Calculations on cubic intermetallic TiRu [Pm-3m, cubic] (cell parameters taken from ZrRu) with DFT (LDA) yield a computed band gap of 0.0 eV. In the lab, unstrained TiRu (B2, Pm-3m) shows a band gap of 0 eV (a metal, no gap).
With WC, we obtain for tetragonal hafnium titanium oxide (HfTiO₄) [P-4m2, tetragonal] a computed band gap of 2.3 eV. In experiments on HfTiO4 (orthorhombic, Pbcn), the optical gap is 3.42 eV (film, annealed, indirect allowed transition, XPS Hf:Ti 0.38:0.62, optical absorption).
Calculations on double perovskite TaLa₂LiO₆ (biaxial ε∥ = +2%, (001) plane) with DFT (PBEsol) yield a computed band gap of 3.8 eV.
With hybrid DFT (HSE06), we obtain for trigonal SnHfS₃Se [P3m1, trigonal] (uniaxially strained by +2.4% along [1-100]) a computed band gap of 1.2 eV.
With PBE+D3(BJ), we obtain for trigonal Sn₃S₅Se [P3m1, trigonal] a computed band gap of 0.8 eV.
Calculations on thortveitite-type Mg₂As₂O₇ [C2/m, monoclinic] with PBE0@PBE yield a computed band gap of 5.7 eV.
With SCAN, we obtain for trigonal indium gallium aluminum nitride (InGaAlN₃) [P3m1, trigonal] a computed band gap of 1.1 eV.
Calculations on tetragonal HfVCN [I-4m2, tetragonal] with DFT (PBEsol) yield a computed band gap of 0.0 eV.
Calculations on tetragonal magnesium zinc oxide (MgZnO₂) [P-4m2, tetragonal] (under biaxial strain of -3% in the (001) plane, other dimensions fixed) with DFT (PBE) yield a computed band gap of 2.3 eV. Measurements on MgZnO2 (alloy, P63mc) find a band gap of 4.5 eV (film).
With WC, we obtain for cubic Ag₂SeBr₆ [Fm-3m, cubic] a computed band gap of 0.8 eV.
With HSEsol, we obtain for trigonal MgPb₂SeTe₂ [P-3m1, trigonal] a computed band gap of 0.9 eV.
With BLYP, we obtain for a sheet of YSb3Te6 a computed band gap of 1.0 eV.